Cd5S2Se2Te (space group Imm2); PET-MAD-S 1.6 (machine-learned potential); atomic volume 28.5 Å^3/atom
full-Heusler SnCo2Sc, +1.5% biaxial strain in the (001) plane; PET-OMat-S (machine-learned potential); atomic volume 15.2 Å^3/atom [measured: unstrained SnCo2Sc (Fm-3m): volume 14.81 Å³/atom (diffraction)]